Crystal & Space group & Case & Theory & Result & lab value \\
\hline
BaAuInAs2 & P3m1 & +3% uniaxial strain along [0001], other dimensions held & DFT (PBE) & theoretical E_gap 0.00 eV & - \\
Ga₃InO₆ & #146 & - & HSE06@PBE & theoretical Eg (direct) 3.891 eV & In0.5Ga1.5O3 (alloy, monoclinic beta-Ga2O3 type (dominant), C2/m): band gap 4.55 eV (film) \\